Co3Pt in I4/mmm, -4.5% uniaxial strain along [001] by GGA-PBEsol -> uniaxial stress σ (positive in tension) -8.642 GPa
Sn9Si7 in P3m1 by MACE-MPA-0 (machine-learned potential) -> average volume per atom 28.4 Å3/atom
ZnS in P6$_3$mc, no. 186, under uniaxial strain of +0.75% in the [1$\bar{1}$00] direction by HSE -> computed E$_g$ 3.37 eV; vs experiment: unstrained ZnS (phase not stated): band gap = 3.7 eV (0 K)
Ba$_2$IrPtS$_6$ in Fm$\bar{3}$m, no. 225 by HSE -> computed E$_g$ 0.00 eV
In$_2$ScPd$_3$ in P4/mmm, no. 123 by M06-SX -> computed E$_g$ 0.00 eV
VNi$_5$As in P4/mmm, no. 123 by PBEsol+DMFT -> largest persistent d-electron local moment in the paramagnet 0.737 μB, maximum equal-time d-shell moment 1.998 μB, ratio of the quasiparticle effective mass to the band mass 1.545
MnGaGe in P4/nmm, no. 129, +1% (001) biaxial strain by SOGGA -> net spin moment 0.56 μB per atom; vs experiment: unstrained MnGaGe (Cu2Sb type, P4/nmm): saturation moment per atom = 0.553 μB
Zr$_2$Au$_2$C in R$\bar{3}$m, no. 166, in the unit cell of Ti$_2$Au$_2$C by GGA-PBEsol -> near-Fermi-level density of states (DOS, window half-width ≈ 0.2 eV) 0.339 states/eV per atom, Voigt–Reuss–Hill shear modulus 94.79 GPa, aggregate Young's modulus Y (VRH) 256.3 GPa, C$_{11}$ 365.2 GPa, C$_{12}$ 203.1 GPa, C$_{13}$ 251.6 GPa
PdCu2Al3 in P4/mmm, +1.6% biaxial strain in the (001) plane, other dimensions held by EAM (force field) (remark: doubtful: it relaxed to a cell whose proportions differ from the given one's by over 8%) -> strain energy 4.642 meV per atom, avg. in-plane stress (+ = tension) 3.024 GPa
Sn$_2$MgO$_3$ in Pmn2$_1$, no. 31, under biaxial strain of +2% in the (001) plane, other dimensions fixed by HSE -> E$_{onset}$ (α = 10 μm⁻¹) 2.571 eV, 589 nm reflectivity 18.84 %, refractive index n (λ = 589 nm) 2.534, k at 589 nm 0.000, refractive index n (λ = 193 nm) 1.711, k at 193 nm 0.863
LaCuAuGa$_2$ in I$\bar{4}$m2, no. 119 by vdW-DF-cx -> enthalpy of formation -0.53 eV/atom
C$_6$HF$_5$O in Cc, no. 9, -3% uniaxial deformation along [100], cell otherwise fixed by r²SCAN+D3(BJ) -> ⟨d$_{NN}$⟩ 1.279 Å, minimum first-shell distance around O 0.968 Å, maximum distance from O to its first-shell neighbors 0.976 Å
CeCoSb$_2$ in P4/nmm, no. 129, +1.6% (110) biaxial strain by GGA-PBEsol -> near-Fermi-level density of states (DOS, window half-width ≈ 0.2 eV) 1.077 states/eV per atom, spin polarisation near the Fermi level -14.94 %, max. atomic spin moment m$_s$ 1.023 μB, strain energy 5.667 meV per atom, avg. in-plane stress (+ = tension) 2.625 GPa
thortveitite-type Sc$_2$Ge$_2$O$_7$ by HSE -> computed minimum direct energy gap 6.412 eV, median optical transition energy E$_{med}$ 11.17 eV
Ti2NbSiGe5 in C2, #5, under 4 GPa pressure by GGA-PBEsol -> near-Fermi-level density of states (DOS, window half-width ≈ 0.2 eV) 0.321 states/eV per atom
N in Immm, at 4.5 GPa by DFT-LDA -> computed minimum direct energy gap 6.636 eV; vs experiment: N2 (Pa-3): optical gap = 8.5 eV (film, 6 K, VUV absorption)
Hf3SiO in Cmcm, at 3 GPa by PET-MAD-S 1.6 (machine-learned potential) -> average volume per atom 15.5 Å3/atom
TiZrVTe$_6$ in Cm, no. 8, +1.6% (001) biaxial strain by r²SCAN+rVV10 -> maximum distance from Zr to its first-shell neighbors 2.908 Å, ε$_⊥$ (normal to the (001) plane) -0.699 %
anti-K2NiF4-type Sr$_4$Sb$_2$O by GGA-PBEsol -> density 4.855 g/cc, ⟨d$_{NN}$⟩ 2.828 Å, lattice parameter a 4.937 Å, length of lattice vector c 17.12 Å, Sr-site bond distance averaged over the first neighbor shell 2.605 Å
Sr$_2$TeSe$_2$ in I4/mmm, no. 139, pressure: 3 GPa by GGA-PBEsol -> average volume per atom 27.7 Å3/atom
Ni5CoCu4Bi2 in Cm by HISS -> net spin moment 0.34 μB per atom
Hf$_3$Rh$_2$PdAl$_3$ in P$\bar{6}$2m, no. 189, -1% (0001) biaxial strain by PET-OMat-S (machine-learned potential) -> average volume per atom 17.1 Å3/atom
C$_8$H$_4$Cr$_2$Se$_8$P$_2$ in Cmce, no. 64 by rVV10 -> computed minimum direct energy gap 0.775 eV
Ag2HfSe3 in C2/m, at 1 GPa by r²SCAN -> electron effective mass 1.72 mₑ